First-principles data

- 1T-SnSe<sub>2</sub>: r2SCAN+D3(BJ) volume per atom 26.3 A^3/atom [measured: volume 25.64 Å³/atom (diffraction)]
- MoPtSe4 in P-6m2: r²SCAN DOS near E<sub>F</sub> (about ±0.2 eV) 0.518 states/eV per atom
- Ba<sub>4</sub>H<sub>4</sub>At<sub>3</sub>Br in I4mm: optB86b-vdW hole eff. mass (directional harmonic avg.) 0.637 m₀
- SrMgTiPt2 in I-4m2: MACE-MPA-0 (machine-learned potential) volume per atom 21.6 A^3/atom
- Rh5Ni in P4/mmm, -1% uniaxial strain along [001]: HSE volume per atom 13.0 A^3/atom
- ordered Mg<sub>0.2</sub>Zn<sub>0.8</sub>Se in I-4m2, biaxially strained by -3% in the (001) plane: vdW-DF2 volume per atom 25.3 A^3/atom
- perovskite KTaO<sub>3</sub>: r2SCAN+D3(BJ) average ε<sub>∞</sub> 4.900, directionally averaged long-wavelength refractive index 2.214, optical anisotropy Δn (n<sub>e</sub> − n<sub>o</sub>) 0.000 [measured: electronic permittivity 4.592, refractive index 2.2256 (single crystal, at 633 nm, refractive index at 1539 nm)]
- KGaSnS<sub>4</sub> in I-4: rev-vdW-DF2 frequency of the lowest Γ-point optical mode (negative values denote imaginary frequencies) 67.00 cm^-1